As measured, unstrained Si3N4 (P63/m) has a volume of 10.42 Å³/atom (diffraction). PBE predicts that beta-silicon nitride (-0.75% (0001) biaxial strain) has an average volume per atom of 10.5 Å³/atom.
rVV10 gives W3ReS7Te (space group P3m1) an average volume per atom of 19.3 Å³/atom.
PBE+D3(BJ) gives HfSSe (space group P3m1) (remark: doubtful) an average volume per atom of 23.0 Å³/atom.
r2SCAN gives Ga3V3N8 (space group P-6) (under uniaxial strain of +1.6% in the [11-20] direction) an average volume per atom of 12.9 Å³/atom.
PBEsol gives Ag2Cu3Al5 (space group C2/m) an average volume per atom of 15.0 Å³/atom.
LDA gives Pb4SnSe4Te (space group R3m) (-1.5% (0001) biaxial strain) an average volume per atom of 28.3 Å³/atom.
Measurements on NiAl (Pm-3m) find a volume of 11.96 Å³/atom (diffraction). MACE-MPA-0 (machine-learned potential) gives nickel monoaluminide (space group P213) an average volume per atom of 12.3 Å³/atom.
MACE-MPA-0 (machine-learned potential) predicts that RbLi4La (space group P6/mmm) (under uniaxial strain of -1% in the [0001] direction) (remark: doubtful: it relaxed to a cell whose proportions differ from the given one's by over 8%) has an average volume per atom of 36.6 Å³/atom.
In experiments on ScAlO3 (Pnma), the volume is 9.30 Å³/atom (283 K, diffraction). PET-OMat-S (machine-learned potential) predicts that scandium aluminate (space group I4/mcm) has an average volume per atom of 9.6 Å³/atom.
PBEsol gives K2AgSbBr6 (space group Fm-3m) an average volume per atom of 33.3 Å³/atom.
PBE gives epsilon1-copper germanide (space group Pmmn) an average volume per atom of 13.0 Å³/atom.
PBEsol gives HfNbAlC (space group P-3m1) an average volume per atom of 15.3 Å³/atom.